DFT results

MACE-MPA-0 (machine-learned potential) run on V5Pd in Cmmm, at 3 GPa finished: V/N = 13.4 A^3/atom
rVV10 run on TaNb4Mo in Cmmm, +2% axial strain in the [100] direction finished: V/N = 18.4 A^3/atom
DFT (r2SCAN) run on Ag4LiI5 in R-3m finished: V/N = 28.5 A^3/atom
DFT (r2SCAN) run on Au3Ga2B in Pmm2 finished: V/N = 16.3 A^3/atom
DFT (LDA) run on YRh2Sn in I4/mmm finished: V/N = 17.2 A^3/atom
rVV10 run on 3R-TaS2 in R3m finished: V/N = 20.0 A^3/atom; vs expt.: TaS2 (Fmm2): volume 35.06 Å³/atom (diffraction)
AM05 run on Au2AgAl in P4/mmm finished: V/N = 16.3 A^3/atom
r²SCAN+D3(BJ) run on tetragonal double perovskite Sr2GaSbO6 finished: V/N = 12.1 A^3/atom
MEAM (force field) run on fcc Pt, +1.5% (111) biaxial strain finished: V/N = 15.2 A^3/atom; vs expt.: unstrained Pt (Fm-3m): volume 15.08 Å³/atom (diffraction)
MS-PBEl run on Sr3CaS4 in Cmmm finished: V/N = 27.3 A^3/atom
DFT (PBEsol) run on Cs2Al2P2S in C2/m, +1% (001) biaxial strain finished: V/N = 27.5 A^3/atom
DFT (r2SCAN) run on Na3TeO3F3 in R3 finished: V/N = 13.3 A^3/atom
PET-OMat-S (machine-learned potential) run on HfVO4 in I4_1md finished: V/N = 11.5 A^3/atom
CHGNet 0.3.0 (machine-learned potential) run on VGa in Cmcm, -1.5% biaxial strain in the (001) plane finished: V/N = 14.1 A^3/atom
DFT (PBEsol) run on ScAuO2 in R-3m, +2% (0001) biaxial strain finished: V/N = 13.9 A^3/atom
r²SCAN+D3(BJ) run on ordered Rb0.5Li0.5Cl in P4/nmm finished: V/N = 25.3 A^3/atom
r²SCAN+SOC run on Ba2Tl2O5 in Ima2, -2.4% (001) biaxial strain finished: V/N = 17.8 A^3/atom; vs expt.: unstrained Ba2Tl2O5 (Pnma): volume 18.17 Å³/atom (diffraction)
DFT (PBEsol) run on Ga2AlSb3 in C222 finished: V/N = 28.8 A^3/atom
HISS run on Sr2MgAl in P4mm finished: V/N = 35.0 A^3/atom
DFT (r2SCAN) run on pyrochlore Ca2Ta2O7, -4.5% axial strain in the [111] direction finished: V/N = 12.6 A^3/atom; vs expt.: unstrained Ca2Ta2O7 (Fd-3m): volume 12.67 Å³/atom (diffraction)
PET-MAD-S 1.6 (machine-learned potential) run on SrMgZn2Ge2 in P-3m1 finished: V/N = 20.7 A^3/atom
DFT (PBEsol) run on KSrCO3F in P-6m2 finished: V/N = 15.8 A^3/atom; vs expt.: volume 16.07 Å³/atom (293 K, diffraction)
DFT (PBEsol) run on HfFeIrIn in F-43m, -1.2% (110) biaxial strain finished: V/N = 15.4 A^3/atom
DFT (r2SCAN) run on Ag2CuAl4 in P4/mmm finished: V/N = 16.2 A^3/atom
PET-OMat-S (machine-learned potential) run on KLi2SbSe4 in I-42m finished: V/N = 28.5 A^3/atom
DFT (LDA) run on alpha-CO in P2_13, P = 1 GPa finished: V/N = 14.6 A^3/atom
LAK run on Ir2CuAl in P4/mmm finished: V/N = 13.5 A^3/atom
hybrid DFT (HSE06) run on In4N3Sb in Pm finished: V/N = 19.3 A^3/atom
DFT (r2SCAN) run on ordered In0.8Al0.2P in Imm2 finished: V/N = 24.6 A^3/atom
PET-OMat-S (machine-learned potential) run on CrTi2SiC4 in P3m1 finished: V/N = 11.9 A^3/atom
r²SCAN+D3(BJ) run on RhPdCuAl in F-43m finished: V/N = 13.0 A^3/atom
DFT (LDA) run on PdSiS3 in C2/m finished: V/N = 19.3 A^3/atom